When monoclinic Ba2CuTeO6 in C2/m is calculated with BEEF-vdW (remark: it relaxed far from the starting structure), the calculated smallest valence-to-conduction band separation at the same k-point is 0.87 eV. We ran r2SCAN0 on perovskite YTiO3 in Pnma and found that its single-crystal elastic constant C33 is 310 GPa, its single-crystal elastic constant C44 is 70.1 GPa and its single-crystal elastic constant C66 is 99.7 GPa. As measured, SrGe2 (P-3m1) has a = 4.104, c = 5.165 Å (experimental value quoted from Evers et al.). We ran optB86b-vdW on SrGe2 in P-3m1 and found that its lattice constant a is 4.136 Å and its length of lattice vector c is 5.104 Å. Experiment gives SrH2 (Pnma) a = 6.361, b = 3.857, c = 7.303 Å (293 K, diffraction, on the paper's own axes). We ran PBE0 on orthorhombic strontium hydride and found that its lattice constant a is 6.344 Å, its cell length b is 3.847 Å and its length of lattice vector c is 7.284 Å. Experiment gives BP (F-43m) a bulk modulus of 169 GPa. When zinc-blende boron phosphide in F-43m is calculated with PET-MAD, Reuss's bound at 300 K, on a structure that the potential relaxed and DFT didn't, the bulk modulus B is 165 GPa. In experiments on BiCu3S3 (P212121), the band gap is 1.2 eV (wittichenite). We ran HSE06 with spin-orbit coupling on BiCu3S3 in P212121 (on the r2SCAN structure) and found that its calculated band gap is 1.29 eV. When clinopyroxene LiCrGe2O6 in P21/c is calculated with r2SCAN0, the ΔE_f is -2.14 eV atom⁻¹. When Ni2TiIn in Fm-3m is calculated with revPBE+D3, the mean atomic volume is 13.6 Å³ per atom. As measured, RbTiO(PO4) (Pna21) has a = 12.995, b = 6.518, c = 10.582 Å (diffraction, on the paper's own axes). When orthorhombic rubidium titanyl phosphate in Pna21 is calculated with LAK, the lattice constant a is 13.012 Å, the cell length b is 6.534 Å and the length of lattice vector c is 10.577 Å. Experimentally, ZnAl2O4 (Fd-3m) has a formation enthalpy of -2071 kJ/mol, or -3.0668 eV/atom (298 K). We ran SCAN on ZnAl2O4 spinel in Fd-3m and found that its ΔE_f is -2.93 eV atom⁻¹. In experiments on Cs2Hg3S4 (Ibam), a = 6.278, b = 11.601, c = 14.431 Å (293 K, diffraction, on the paper's own axes). We ran DFT (r2SCAN) on orthorhombic Cs2Hg3S4 in Ibam and found that its lattice constant a is 6.333 Å, its cell length b is 11.778 Å and its length of lattice vector c is 14.536 Å. We ran LDA+U on rock-salt TmTe in Fm-3m (4f electrons in the valence) and found that its ΔE_f is -1.64 eV atom⁻¹. In experiments on WO2 (P21/c), the volume is 11.09 Å³/atom (diffraction). When monoclinic tungsten dioxide is calculated with DFT (PBEsol), the mean atomic volume is 11.0 Å³ per atom. As measured, Cu2ZnGeS4 (I-4) has a band gap of 2.07 eV (300 K, optical transmission). When kesterite copper zinc germanium sulfide (geometry: r2SCAN) is calculated with B3LYP, the calculated smallest valence-to-conduction band separation at the same k-point is 2.16 eV. When HgCr2S4 in Fd-3m is calculated with DFT (r2SCAN) (remark: without LO-TO splitting), the highest-frequency Γ mode without LO–TO splitting is 382 cm^-1. When trirutile-type nickel tantalate is calculated with BLYP, the high-frequency dielectric constant is 6.48. Experiment gives LaSb (Fm-3m) a formation enthalpy of -261.1 kJ/mol (300 K, direct-reaction isoperibol calorimetry). We ran MS2 on rock-salt LaSb in Fm-3m and found that its ΔE_f is -1.29 eV atom⁻¹. As measured, BaI2 (Pnma) has a volume of 42.18 Å³/atom (diffraction). When orthorhombic BaI2 in Pnma is calculated with RPBE (remark: it relaxed far from the starting structure), the mean atomic volume is 49.5 Å³ per atom. In experiments on CdS (F-43m), a = 5.833 Å (zincblende). We ran SCAN on zinc-blende CdS in F-43m and found that its lattice constant a is 5.859 Å. When full-Heusler Co2TiSi is calculated with revPBE, the m_spin(Co) is 1.04 μB and the m_spin(Ti) is 0.02 μB. In the lab, Ba2BiInS5 (Cmc21) shows a band gap of 1.55 eV (UV-vis-NIR optical absorption). When orthorhombic Ba2BiInS5 in Cmc21 (using the r2SCAN-rVV10 relaxed structure) is calculated with G₀W₀@PBE, the calculated band gap is 2.38 eV. When Nb3Ir in Pm-3n is calculated with r2SCAN0, the magnetic moment is 0.03 μB per atom. When monoclinic WAl4 in Cm is calculated with vdW-DF3-opt2, the lattice constant a is 5.260 Å, the cell length b is 17.757 Å, the length of lattice vector c is 5.226 Å and the angle between the a and c axes is 100.08 deg. When magnetite (Fe3O4) in Fd-3m is calculated with LAK (remark: the same as without the splitting, since it is a metal in LAK), the maximum Gamma-point phonon wavenumber with the LO-TO correction is 657 cm^-1.